Computed values

- GaAlO3 (R-3), +1.5% biaxial strain in the (0001) plane: DFT-PBEsol calculated E_g 3.39 eV; vs expt.: GaAlO3 (alloy, R-3c): band gap = 6.45 eV (film, XPS energy-loss onset)